DFT results

triiron aluminide (Fe3Al) in Fm-3m, No. 225, uniaxially strained by +1.5% along [110] by DFT (LDA) -> M_orb for the most magnetic atomic species 0.039 μ_B, strain energy 1.993 meV atom⁻¹, uniaxial stress σ (positive in tension) 3.886 GPa
USbTe in P4/nmm by DFT-HSE06 -> cell volume per atom 29.2 Å³ per atom; vs experiment: volume 28.15 Å³/atom (diffraction)
CsAcTe2 in P63/mmc, No. 194 by SCAN+rVV10 -> hole eff. mass (directional harmonic avg.) 0.714 m_0
Cu2In2O2SSe in P4mm, No. 99 by rev-vdW-DF2 -> cell volume per atom 15.7 Å³ per atom
gadolinium triiodide (GdI3), freestanding sheet by DFT-r2SCAN -> hole eff. mass (directional harmonic avg.) 0.512 m_0, largest local magnetic moment (spin contribution) 6.785 μ_B
Fe2Al in P-3m1, No. 164 by DFT (LDA) -> cell volume per atom 11.3 Å³ per atom
Y4Hf3Zr3O18 in Cm, No. 8, P = 5 GPa by GW (G0W0@r2SCAN) -> calculated bandgap 4.47 eV
HfTiCo2Ge4 in P4mm, No. 99 by MACE-MPA-0 (machine-learned potential) -> K0 129 GPa
TiCr2VC2 in P63/mmc by PET-OMat-S (machine-learned potential) -> lowest zone-center optical phonon frequency (negative if imaginary) -88.80 cm-1
VMnCo4Ga2 in R-3m, No. 166, biaxially strained by +3% in the (0001) plane by DFT-PBEsol -> net spin moment 0.76 Bohr magnetons per atom
L21 MnCo2Al, biaxially strained by +1.6% in the (110) plane by v2-sregTM -> net spin moment 1.00 Bohr magnetons per atom; vs experiment: unstrained MnCo2Al (Fm-3m): saturation moment per atom 1.018 μB
stannic sulfide (SnS2) in P21/c, No. 14, -3% biaxial strain parallel to (100), zero out-of-plane strain by DFT (LDA) -> calculated bandgap 1.81 eV; vs experiment: unstrained SnS2 (P-3m1): band gap 2.28 eV (single crystal, 300 K, indirect, XPS and IPES)
Cu2ZnSnO4 in P1, No. 1 by SevenNet-0 (machine-learned potential) -> GH 28.08 GPa, Young's modulus (Voigt–Reuss–Hill average) 78.10 GPa, maximum zone-centre vibrational frequency of the computational cell 675.8 cm-1, total energy with respect to the C2/m-ordered phase 14.05 meV atom⁻¹, Poisson's ratio from the Hill-averaged bulk and shear moduli 0.391, speed of sound (longitudinal, polycrystalline) 5.108 km s⁻¹
NbOBrI2 in C2/m, No. 12 by r2SCAN+D3(BJ) -> electron band mass 2.16 m_0
BaCdO2 in P4/mmm, No. 123 by MACE-MPA-0 (machine-learned potential) -> K0 76 GPa
Pd2Ge in P-62m, No. 189, lattice fixed to that of Ni2Ge by DFT-PBEsol -> D(E) averaged from about 0.2 eV below to about 0.2 eV above EF 0.187 states/eV per atom
InPbSb in R3m, No. 160 by DFT-HSE06 -> D(E) averaged from about 0.2 eV below to about 0.2 eV above EF 0.307 states/eV per atom
ScGa in Pnma, No. 62 by MACE-MPA-0 (machine-learned potential) -> formation energy from the elements -0.61 eV per atom
Pb2Se3 in R-3m, No. 166 by DFT (LDA) -> formation energy from the elements -0.27 eV per atom
Ti3HfC4 in Cmmm, No. 65 by GFN1-xTB (tight binding) -> K0 233 GPa
magnesium dicarbide (MgC2) in P42/mnm, No. 136, biaxially strained by +0.75% in the (110) plane by vdW-DF-C09 -> hole eff. mass (directional harmonic avg.) 1.377 m_0
Y2H2BrI3 in P-6m2, P3m1 order with 15% unlike pairs by rev-vdW-DF2 -> relative energy vs. the P3m1 ordering with 20% heteroatomic pairs 0.615 meV atom⁻¹
Hf2Cu2GaSiAs2 in P-4m2 by DFT-PBEsol -> single-crystal elastic constant C33 178.3 GPa, single-crystal elastic constant C44 84.91 GPa, Poisson's ratio from the Hill-averaged bulk and shear moduli 0.260, speed of sound (longitudinal, polycrystalline) 4.977 km s⁻¹, aggregate shear-wave velocity VS 2.833 km s⁻¹, Debye temperature ΘD from the average sound velocity 374.9 K
Ca4As2HBr in R-3m, No. 166 by DFT-PBEsol -> K0 32 GPa
Sr2CoGe6 in C2/m, No. 12 by DFT-PBE -> lattice parameter a 8.110 Å, cell length b 8.479 Å, lattice constant c 11.61 Å, β (conventional cell) 100.1 degrees
Re2VS4Se2 in P3m1, No. 156 by r2SCAN+D3(BJ) -> net spin moment 0.23 Bohr magnetons per atom
ZrTi2GeO8 in Cm, at 10 GPa by DFT-PBEsol -> calculated Eg (direct) 3.065 eV
AgInGa5 in P4/mmm, -2.4% biaxial strain in the (110) plane by HSEsol+SOC -> calculated bandgap 0.00 eV
Ag2MgGeSe3Te in Cm, No. 8 by DFT-r2SCAN -> theoretical density 5.159 g/cm3, avg. NN distance rNN 2.504 Å, lattice parameter a 8.492 Å, cell length b 8.332 Å, lattice constant c 7.449 Å, β (conventional cell) 124.2 degrees
FePt7Si2 in I4/mmm, No. 139 by MACE-MPA-0 (machine-learned potential) -> K0 215 GPa
LaCoSi2 in Cmcm by DFT-r2SCAN -> net spin moment 0.18 Bohr magnetons per atom
Au4BSi in C2/m, No. 12 by AM05 (remark: doubtful: it includes the strain energy of another functional's geometry) -> formation energy from the elements 0.29 eV per atom